* tetragonal ZrSiS (space group No. 129): DFT-PBEsol mean atomic volume 16.6 Å³/atom; vs observed: volume = 16.95 Å³/atom (diffraction)
* orthorhombic ZnAs(100) surface, 8.6 Å thick: DFT-PBE specific surface energy 0.42 J m-2
* tetragonal BaLaCuBO5 (space group No. 100), In-for-Cu substitution, sublattice concentration 1/4: DFT-PBEsol substitution energy -1.11 eV
* orthorhombic MoSeTe (space group No. 62), nanosheet, 1L: PET-OMat-S+D3(BJ) (machine-learned potential) formation energy -0.36 eV/atom
* FeAlF5 (space group Immm), (100) surface, 5.4 Å film: DFT-PBE E_vac − E_CBM 4.47 eV
* AuAg, film with its surfaces parallel to the (11-20) planes, slab thickness ca. 9 Å, Miller indices {110} in the underlying cubic lattice, Pd substitution at the outermost Ag positions: DFT-PBE calculated bandgap 0.00 eV
* In2GaTe2Se (space group P3m1), (11-20) surface, 8.4 Å film: DFT-PBEsol DOS near E_F (about ±0.2 eV) 0.333 states/eV per atom
* Y2Al3In3N8 (space group R-3m): TPSS (remark: doubtful: it includes the strain energy of another functional's geometry) mixing energy relative to YIn3N4 and YAl3N4 in the R-3m structure 72.08 meV/atom
* wurtzite CdTe(10-10) surface (space group No. 186), 16.2 Å thick: DFT-r2SCAN E_vac − E_CBM 4.11 eV; vs observed: CdTe (F-43m): electron affinity = 4.28 eV (p-type)
* NaCuO (space group I4/mmm), neutral Cu interstitial, 36-atom cell, from the pure elements: SevenNet-l3i5 (machine-learned potential) formation enthalpy 1.03 eV
* LiMgH3 (space group R3c), (11-20) surface, 9.9 Å film: PBE+D3 valence band maximum below the vacuum level 5.59 eV
* orthorhombic ordered Mg0.5Zn0.5F2 (space group No. 65): HSE06@PBE calculated largest eigenvalue gap in the neighborhood of the Fermi level 7.671 eV, calculated gap between the highest occupied and lowest unoccupied levels 7.671 eV
* HfZrN2 (space group P4/mmm), Mo substituting for Hf, 1 in 8: DFT-PBE unit cell dimension a 3.221 Å, c-axis lattice parameter 4.554 Å, mean distance between the dopant and its 6 nearest neighbours 2.321 Å, relative variation of the volume per atom -0.729 %
* monoclinic Al2Ga4P2As3Sb (space group No. 8): PET-MAD-S 1.6 (machine-learned potential) formation energy -0.44 eV/atom
* Ca2N (space group R-3m), C substituting for N, 8.33% C: DFT-PBEsol DOS near E_F (about ±0.4 eV) 0.343 states/eV per atom
* 2H-MoTe2 (space group P63/mmc), Cl substituting for Te, 1 in 16: WC (remark: doubtful: it includes the strain energy of another functional's geometry) substitution energy 0.01 eV